We ran MACE-MPA-0 (machine-learned potential) on orthorhombic Ta$_{2}$O$_{5}$ (tantalum(V) oxide) [#65] and found that its average volume per atom is 14.2 Å3/atom. When Ta2O5 (Pmmm) is measured, the volume is 12.73 Å³/atom (diffraction). When cubic Ag$_{2}$HgSn [#216] is calculated with PET-MAD-S 1.6 (machine-learned potential), the average volume per atom is 21.2 Å3/atom.